Computed values

Formula	Symmetry	System	Functional	Remark	Result	observed
La3Ti2N3O4	I-4m2	at 4 GPa	GGA-PBEsol	-	hole mass (harmonic mean over directions) 0.564 m_e	-
WTeMoO9	P3m1, no. 156	-	GGA-PBEsol	-	volume 14 Å³ per atom	-
TiZn	R-3m, no. 166	-	PW91	doubtful: it includes the strain energy of another functional's geometry	formation energy 0.0 eV per atom	-
Pb2FeNbO6	Fm-3m	at 5 GPa	GGA-PBEsol	-	volume 12 Å³ per atom	-
W2CuNiAl8	P4/mmm, no. 123	-	EAM (force field)	doubtful: it relaxed to a cell whose proportions differ from the given one's by over 8%; without LO-TO splitting	highest zone-center phonon 302 cm⁻¹	-
monoclinic Ba2BiTaO6	-	under biaxial strain of +1% in the (001) plane, other dimensions fixed	PET-OMAD-S (machine-learned potential)	-	energy relative to the unstrained cell 2.629 meV/atom; mean in-plane stress, positive in tension 2.652 GPa	-
Sc2AlN3	I4/mmm, no. 139	+1.2% (110) biaxial strain	PET-OMat-S+D3(BJ) (machine-learned potential)	-	volume 11 Å³ per atom	-
zinc-blende InP	F-43m	+2% biaxial strain in the (001) plane	SCAN	-	lowest optical phonon at the zone centre (negative if imaginary) 267.0 cm⁻¹	-
zinc-blende AlP	F-43m	-	r²SCAN	-	Poisson's ratio (Hill average) 0.260; Vickers hardness (empirical estimate) 7.854 GPa; longitudinal speed of sound in a polycrystal 8.260 km/s; transverse speed of sound in a polycrystal 4.706 km/s; elastic Debye temperature 569.1 K	microindentation hardness 5.5 GPa, Debye temperature 687 K (300 K)
InAlPSb	P-4m2, no. 115	under uniaxial strain of -2% in the [100] direction	B3PW91	-	computed smallest direct gap 1.141 eV	-
zinc blende AlN	-	-2% (111) biaxial strain	PBE0	-	computed smallest direct gap 6.252 eV	AlN (F-43m): smallest direct gap 5.93 eV (film, spectroscopic ellipsometry)
trigonal Se	P3221	+2% biaxial strain in the (0001) plane	LDA	-	volume 23 Å³ per atom	unstrained Se (P3121): volume 26.10 Å³/atom (diffraction)
ScBN2	Pmm2, no. 25	-	rev-vdW-DF2	-	hole mass (harmonic mean over directions) 1.241 m_e	-
kalsilite (KAlSiO4)	P63	+1% biaxial strain in the (0001) plane	GGA-PBE	-	energy relative to the unstrained cell 1.057 meV/atom; mean in-plane stress, positive in tension 1.084 GPa	-
GeS	Cmcm, no. 63	-	HSE06@PBE	-	computed band gap 0.9 eV	GeS (orthorhombic distorted rocksalt, Pnma): band gap 1.7 eV
Ag4FeSbO6	C2/c, no. 15	-	PBE+U	-	volume 15 Å³ per atom	-
Hf2TiN2O	I4/mmm, no. 139	-	PET-OMat-S (machine-learned potential)	-	volume 11 Å³ per atom	-
Ti2O3	R-3c, no. 167	cell parameters taken from In2O3	revPBE	doubtful	density of states within about 0.2 eV of the Fermi level 0.145 states/eV per atom	-
Rh4SnAs	R-3m, no. 166	-	PET-OMat-S (machine-learned potential)	-	formation energy -0.3 eV per atom	-
Hf2Ru2VN5	I4/mmm, no. 139	-	LDA	doubtful: the cells may be in different spin or electronic states, so their differences needn't come from the stated change	density of states within about 0.2 eV of the Fermi level 0.634 states/eV per atom	-
Mn5Ge2Si	Pbam, no. 55	-	GGA-PBE	-	largest spin moment on one atom 2.450 μB	-
β-Si3N4	-	+2.25% shear deformation between [11-20] and [1-100]	GGA-PBE	-	computed band gap 4.2 eV	unstrained Si3N4 (amorphous): band gap 4.8 eV (photoelectron spectroscopy)
CdZnSe2	P-4m2	+3% biaxial strain in the (001) plane	MACE-MPA-0 (machine-learned potential)	-	volume 27 Å³ per atom	-
Li2VTaO6	R3, no. 146	-	GGA-PBE	-	density 5.236 g/cm³; mean distance to the nearest neighbour 1.874 Å; lattice constant a 5.106 Å; lattice constant c 14.40 Å; mean distance from the V site to its 6 nearest neighbours 1.932 Å	-